Computed values

Within r2SCAN meta-GGA, the (20-1) surface of Mg2C3 [C2/m] is found to have an E_surf of 0.89 J/m^2.
Within r2SCAN meta-GGA, Fe2Co [P4/mmm] is found to have an incompressibility of 195 GPa.
Hg on Ag's site in SrAgVO4 [P21/c] was studied in the study of a defect (r²SCAN, against HSE06's band edges), where its mid-gap defect formation energy in the most favourable chemical-potential limit equals 1.22 eV.
Within r2SCAN meta-GGA, ordered Cs0.5Rb0.5Hf2Zr2N5 [Pm, No. 6] is found to have a V/N of 13.7 A^3/atom.
Cs3Ca2Br2Cl5 [I4/mmm] was studied in r²SCAN+rVV10, where its net magnetization equals 0.00 μB/atom.
V_Te in ordered In0.5Al1.5Te3 [P32, No. 145] was studied in the study of a defect in HSE06 (with r²SCAN+rVV10's lattice and size correction), where its defect acceptor ionization energy E_A − E_V calculated with HSE06 equals 1.48 eV and its distance of the deepest anion-vacancy transition level from the closest band edge in HSE06 equals 0.31 eV.
Within r2SCAN meta-GGA, the ordered Mg2.875Hg0.125N2(001) surface [P1, No. 1] is found to have an E_surf of 1.41 J/m^2.
Within HSE06 hybrid DFT, dolomite-type SrSn(BO3)2 [R-3, No. 148] is found to have a calculated VBM–CBM gap of 5.77 eV.
Within r2SCAN meta-GGA, Ag2BiO4 [P43, No. 78] is found to have a formation energy of -0.56 eV per atom.
Within HSE06 with spin-orbit coupling where it matters, over all directions, BaSi4O9 [Ama2, No. 40] (carriers: electrons) is found to have a m_e* of 0.50 m₀.
Within r2SCAN meta-GGA, the LaPdIn(20-21) surface [P-62m, No. 189] is found to have an E_surf of 1.01 J/m^2.
Within r²SCAN+rVV10, BaZnAs2 [Pnma] is found to have a density of 5.87 g/cm^3, an energy relative to competing phases of 23 meV/atom, a cohesive energy E_c of 3.39 eV per atom and a Fermi-level density of states of 0.04 per eV per atom.
Within r2SCAN meta-GGA, AgVWO6 [P-1] (elements: metals) is found to have a minimum anti-site pair energy of 0.24 eV.
Ba2PdSi3 [Pmm2] was studied in r²SCAN+rVV10, where its formation energy equals -0.64 eV per atom.
Sr2FeHfO6 [C2/m, No. 12] was studied in r²SCAN+rVV10, where its calculated VBM–CBM gap equals 0.00 eV.
Zn12As7Te2 [C2/m, No. 12] was studied in r2SCAN meta-GGA, where its incompressibility equals 61 GPa.
Cs7Sc15S18 [R-3, No. 148] was studied in r²SCAN+rVV10 (remark: the magnetic order is undecided), where its net magnetization equals 0.02 μB/atom.
The (001) surface of Bi3SbSe4S4 [Cm] was studied in r²SCAN+rVV10, where its E_surf equals 0.23 J/m^2.
FeAl10Mo9O30 [P1, No. 1] was studied in r²SCAN+U (remark: the magnetic order is undecided), where its net magnetization equals 0.16 μB/atom.
Within r²SCAN+rVV10, CuZn4S4Cl [P213, No. 198] is found to have a weighted surface energy γ̄ (Wulff shape) of 0.59 J/m^2, a flatness of the Wulff polyhedron of 1, a degree of elongation of the equilibrium particle shape of 1, an equilibrium crystal shape (ECS) sphericity Ψ of 0.93 and a ΔE_f (5 nm particle) of -0.781 eV per atom.
tellurium trioxide [R-3c, No. 167] was studied in HSE06 hybrid DFT, where its calculated VBM–CBM gap equals 3.00 eV. Measurements on it find an optical gap of 3.1 eV (at an unstated temperature, by diffuse reflectance).
Sc2Hf14Ga5C10Br [P-6m2, No. 187] was studied in r2SCAN meta-GGA, where its incompressibility equals 155 GPa.
Within the study of doping limits (r²SCAN, against HSE06's band edges), MgGa2Te4 [Pc, No. 7] is found to have an E_F − E_V at the p-type doping limit of 0.58 eV, an n-type pinning energy below the CBM of 0.79 eV and a lower of the n-type and p-type doping limits of 0.58 eV.
La3Au8Ga3 [C2/m] was studied in r2SCAN meta-GGA, where its net magnetization equals 0.00 μB/atom.